First-principles data

Crystal	Symmetry	Theory	Volume per atom [Å³/atom]	experimental value
hexagonal SeZr	P63/mmc	PET-OMat-S (machine-learned potential)	20.0	-
orthorhombic CrGaTaV5	Pmm2	HSE06	13.6	-
Nb3B4	Immm	PET-OMAD-S (machine-learned potential)	10.3	volume = 10.97 Å³/atom (diffraction)
wurtz-stannite Ag2CdGeS4	-	HSE06	23.2	-
orthorhombic sodium monophosphide	P212121	MACE-MPA-0 (machine-learned potential)	21.3	volume = 21.60 Å³/atom (diffraction)
orthorhombic Ag4CaMg2Sr	Pmm2	PBEsol	23.5	-
trigonal Ge2Si	P-3m1	PBEsol	21.8	-
orthorhombic Re8TaTiW4	Amm2	PBEsol	15.2	-